HgMgS2 (I-42d) | PBEsol | volume: 24 Å3/atom
CsCl-type MnRh | SOGGA11 | volume: 14 Å3/atom [experimental value: volume = 14.10 Å³/atom (diffraction)]
Al4HgAs4Se (R3m) | SCAN+rVV10 | volume: 24 Å3/atom
Lu2AsTe (R-3m) | OFR2 | volume: 24 Å3/atom
CuLiFrPo2 (I-4m2) | HSE06 | volume: 33 Å3/atom
SnPt5 (C2/m) | r2SCAN | volume: 16 Å3/atom
double perovskite strontium aluminum tantalate (Fm-3m) | PET-MAD-S 1.6 (machine-learned potential) | volume: 12 Å3/atom
Ta (Im-3m) | LAK | volume: 19 Å3/atom [experimental value: volume = 18.01 Å³/atom (diffraction)]